revPBE predicts that Mn3Sn (No. 194) has an enthalpy of formation of 0.1 eV per atom.
HSE06+D3 gives half-Heusler LaPdBi an enthalpy of formation of -1.2 eV per atom.
PBE0 predicts that AsI3 (arsenic(III) iodide) (No. 148) has an enthalpy of formation of -0.2 eV per atom. Experimentally, it has a formation enthalpy of -58.2 kJ/mol (D0_5, trigonal, 298 K).
revTPSS predicts that TmIn3 (Pm-3m) has an enthalpy of formation of -0.4 eV per atom.
B3LYP predicts that MnP-type palladium monogermanide has an enthalpy of formation of -0.4 eV per atom.
r²SCAN+D4 gives CuSCN (Pbca) an enthalpy of formation of 0.1 eV per atom.
r²SCANh predicts that Ho-211 (BaHo2CuO5) has an enthalpy of formation of -3.1 eV per atom.
DFT (r2SCAN) gives ScAu2 (No. 139) an enthalpy of formation of -0.9 eV per atom. As measured, ScAu2 (I4/mmm) has a formation enthalpy of -250.2 kJ/mol (high-temperature direct synthesis calorimetry).
PBE+D3 gives rock-salt NbC (Fm-3m) an enthalpy of formation of -0.6 eV per atom. As measured, it has a formation enthalpy of -33.6 kcal/mol (cubic).
r²SCAN+D3 predicts that cubic barium fluoride has an enthalpy of formation of -4.2 eV per atom. In experiments on it, the formation enthalpy is -1207.1 kJ/mol (298 K).
optB86b-vdW gives InPS4 (No. 82) an enthalpy of formation of -0.4 eV per atom.
r²SCAN+D3 gives RbBa2P5O15 (Pc) an enthalpy of formation of -2.7 eV per atom.
DFT (r2SCAN) predicts that tetragonal barium acetylide (No. 139) has an enthalpy of formation of -0.1 eV per atom. Measurements on BaC2 (I4/mmm) find a formation enthalpy of -17.7 kcal/mol, or -0.256 eV/atom (298 K).
DFT-PBEsol predicts that CeNi2Al3 (No. 191) has an enthalpy of formation of -0.6 eV per atom.
vdW-DF3-opt2 gives rhombohedral BFO an enthalpy of formation of -1.4 eV per atom.
MS2 predicts that NaCl-type lithium hydride has an enthalpy of formation of -0.5 eV per atom. Experimentally, it has a formation enthalpy of -91 kJ/mol (NaCl type, 298 K).